## RbCd4As3 in R-3m, (11-20) surface, 8.9 Å film
r²SCAN results
CBM depth below vacuum: 3.84 eV

## Mn3Ge in No. 221
revPBE results
density of states N(E) averaged over approximately EF ± 0.4 eV: 1.047 states/eV per atom
electron spin polarization in an energy window around EF: 45.97 %
highest spin moment of any atom: 1.716 μ_B
experimental value: Mn3Ge (P63/mmc): ordered moment = 2.5 μB (for Mn, roughly, at 100 K, by neutron diffraction, on a powder)